monoclinic CuZn2GaTe4 (Pc) by DFT-r2SCAN => enthalpy of formation -0.44 eV/atom
rhombohedral CaSiTe3 (R-3) by r2SCAN+rVV10 => enthalpy of formation -0.66 eV/atom
orthorhombic ZrNiSi (Pnma) by DFT-r2SCAN => enthalpy of formation -0.94 eV/atom
rock-salt LaSb (Fm-3m) by DFT-r2SCAN => enthalpy of formation -1.53 eV/atom [observed: formation enthalpy -261.1 kJ/mol, or -1.353 eV/atom (300 K, direct-reaction isoperibol calorimetry)]
rhombohedral ScAl(BO3)2 (R-3) by DFT-HSE06 => enthalpy of formation -3.00 eV/atom
Ca3Si2Te6 (P-31c) by DFT-r2SCAN => enthalpy of formation -1.08 eV/atom
cubic Ca4N2Se (Fd-3m) by r2SCAN+rVV10 => enthalpy of formation -1.31 eV/atom
monoclinic NiHfS2 (P2_1/m) by DFT-r2SCAN => enthalpy of formation -1.29 eV/atom
triclinic LaY6MoSi8O28 (P1) by DFT-r2SCAN => enthalpy of formation -3.34 eV/atom
monoclinic Ac4Sc3O10 (P2_1/c) by DFT-r2SCAN => enthalpy of formation -3.67 eV/atom
hexagonal SrAs (P-62m) by DFT-r2SCAN => enthalpy of formation -1.29 eV/atom
hexagonal BaC6 (P6_3/mmc) by DFT-r2SCAN => enthalpy of formation -0.14 eV/atom
L10 PtHg by r2SCAN-L => enthalpy of formation 0.03 eV/atom
GeSb6 (R-3m) by r2SCAN+rVV10 => enthalpy of formation 0.10 eV/atom
monoclinic Sr3Pd (P2_1/c) by r2SCAN+rVV10 => enthalpy of formation -0.33 eV/atom
rhombohedral VFe3Co4 (R-3m) by DFT-r2SCAN => enthalpy of formation -0.17 eV/atom
orthorhombic HfMnGe (Pnma) by DFT-r2SCAN => enthalpy of formation -0.62 eV/atom
trigonal ordered Ge0.375Si0.625 (P-3m1) by r2SCAN+rVV10 => enthalpy of formation 0.03 eV/atom
orthorhombic ThHf2O6 (Pbcn) by DFT-HSE06 => enthalpy of formation -3.73 eV/atom
cubic Sr4ZrGe3O12 (Im-3m) by DFT-r2SCAN => enthalpy of formation -2.74 eV/atom
orthorhombic Zr4SiC2 (Cmcm) by DFT-r2SCAN => enthalpy of formation -0.89 eV/atom
MgInO2 (R-3m) by r2SCAN+U => enthalpy of formation -1.85 eV/atom
Heusler YPd2Sb by DFT-r2SCAN => enthalpy of formation -0.89 eV/atom
tetragonal Ti2Mo2Ru (I4/mmm) by DFT-r2SCAN => enthalpy of formation -0.45 eV/atom